| compound | space group | case | functional | remark | result | measured |
|---|---|---|---|---|---|---|
| TaMoSe4 | Cm | -1% (100) biaxial strain | PBE+D3(BJ) | - | volume 19.9 Å³/atom | - |
| SnGe2Si3N8 | Pm | - | PBE+D3(BJ) | - | mean electron effective mass 0.39 m_e | - |
| Be2TaScGe2 | P-3m1 | at 4 GPa | DFT-PBEsol | - | volume 13.7 Å³/atom | - |
| Y2ScAlO6 | P-6m2 | - | DFT-PBEsol | - | mean electron effective mass 0.88 m_e | - |
| Ga3AlP4 | Amm2 | at 4.5 GPa | rSCAN | doubtful | mean electron effective mass 0.47 m_e | - |
| calcium manganite | Pm-3m | at 2.5 GPa | PET-OMat-S (machine-learned potential) | - | bulk modulus 151 GPa | CaMnO3 (orthorhombic perovskite, Pnma) at ambient pressure: bulk modulus 195 GPa (300 K, synchrotron powder XRD in diamond anvil cell) |
| TlScS2 | P6_3/mmc | +2% biaxial strain in (0001), no Poisson relaxation | DFT-HSE06 | - | computed smallest direct gap 2.527 eV | - |
| nickel chromate | Pnma | - | DFT-PBEsol | doubtful | largest spin moment on one atom 1.429 μB | - |
| molybdenum | - | - | DFT-PBE | - | density of states within about 0.2 eV of the Fermi level 0.639 states/eV per atom; mean Fermi velocity 7.756 10⁵ m/s; shear modulus (Hill average) 120.9 GPa; Young's modulus (Hill average) 313.6 GPa; elastic constant C11 458.7 GPa; elastic constant C12 156.5 GPa | shear modulus 120 GPa (bcc), Young's modulus 324 GPa (bcc), C11 462 GPa (single crystal, 300 K), C12 158 GPa (single crystal, 300 K) |
| LuScAl2O6 | P21/c | - | SevenNet-0+D3(BJ) (machine-learned potential) | - | formation energy -3.24 eV/atom | - |
| scandium niobate | Cmmm | - | SevenNet-0 (machine-learned potential) | - | volume 12.3 Å³/atom | - |
| HfV3O8 | Pm | - | PW91 | doubtful: it includes the strain energy of another functional's geometry | formation energy -2.69 eV/atom | - |
| HgIn2As2Br2 | C2 | - | MACE-MPA-0 (machine-learned potential) | doubtful: it relaxed to a cell whose proportions differ from the given one's by over 8% | formation energy -0.35 eV/atom | - |
| Fe3CoNi2 | P4/mmm | +2% biaxial strain in (001), no Poisson relaxation | DFT-PBE | doubtful | energy relative to the unstrained cell 9.815 meV/atom | - |
| Sn2CGe | Pmm2 | - | DFT-PBE | - | formation energy 0.61 eV/atom | - |
| Sn3GeO8 | Pmmm | - | DFT (LDA) | - | hole mass (harmonic mean over directions) 1.531 m_e | - |
| Mn3Ir3Sn2 | P4mm | - | PET-OMat-S (machine-learned potential) | - | shear modulus (Hill average) 65.09 GPa; Young's modulus (Hill average) 166.2 GPa; elastic constant C11 179.8 GPa; elastic constant C12 68.34 GPa; elastic constant C13 111.7 GPa; elastic constant C33 191.8 GPa | - |
| WMo3S4Te4 | Pm | - | r2SCAN+D3(BJ) | - | lattice constant a 6.028 Å; lattice constant b 3.330 Å; lattice constant c 13.01 Å; density 7.089 g/cm³; mean distance to the nearest neighbour 2.525 Å; β of the conventional cell 95.27 ° | - |
| SrMnOsO4 | I4mm | - | DFT-PBE | - | density of states within about 0.2 eV of the Fermi level 0.388 states/eV per atom; spin polarisation near the Fermi level -5.90 %; largest spin moment on one atom 4.501 μB | - |
| Mn2ZrTiO6 | R3 | +1.5% (0001) biaxial strain | DFT (LDA) | - | lattice constant a 5.258 Å; lattice constant c 13.71 Å; density 5.235 g/cm³; mean distance to the nearest neighbour 1.984 Å; shortest distance from Ti to its first shell of neighbours 1.902 Å; longest distance from Ti to its first shell of neighbours 2.073 Å | - |
| TiTaNbN3 | I4mm | - | SevenNet-l3i5 (machine-learned potential) | - | shear modulus (Hill average) 78.87 GPa; Young's modulus (Hill average) 218.0 GPa; elastic constant C11 410.3 GPa; elastic constant C12 316.6 GPa; elastic constant C13 215.1 GPa; elastic constant C33 461.1 GPa | - |
| CrWN2 | P-6m2 | -1.5% (0001) biaxial strain | revPBE | - | net magnetic moment 0.21 μB/atom | - |
| RbH8InN4 | P4/n | +1.5% (001) biaxial strain | DFT-PBEsol | - | volume 11.4 Å³/atom | - |
| Al3AgSn | Cm | - | DFT-PBEsol | - | shortest distance from Al to its first shell of neighbours 2.712 Å; longest distance from Al to its first shell of neighbours 3.320 Å | - |